[rev-vdW-DF2] RbCaF3 (Pm-3m): bulk elastic modulus = 52 GPa [observed: bulk modulus = 50 GPa (295 K, high-pressure neutron powder diffraction)]
[AM05] rock-salt TaC (Fm-3m): bulk elastic modulus = 349 GPa [observed: bulk modulus = 330 GPa (298 K, isothermal)]
[r2SCAN+D4] Na3Li(SO4)2·6H2O (R3c): bulk elastic modulus = 36 GPa
[B3LYP, Reuss's bound, as under hydrostatic pressure] xenotime holmium phosphate: bulk elastic modulus = 139 GPa [observed: bulk modulus = 152 GPa (zircon, single crystal, 300 K, high-pressure single-crystal XRD)]
[RPA] nickelphosphide (trinickel phosphide), based on the r2SCAN crystal structure: bulk elastic modulus = 202 GPa [observed: bulk modulus = 195 GPa (schreibersite, 298 K, isothermal, third-order Birch-Murnaghan fit, powder and single-crystal data, synchrotron XRD compression)]
[RPBE] zinc aluminate spinel: bulk elastic modulus = 176 GPa [observed: bulk modulus = 211 GPa (polycrystal)]
[SCAN] c-indium oxide: bulk elastic modulus = 172 GPa [observed: bulk modulus = 178.9 GPa (cubic)]
[DFT-LDA] InVO₄ (indium vanadate) (Cmcm): bulk elastic modulus = 86 GPa [observed: bulk modulus = 69 GPa (CrVO4-type)]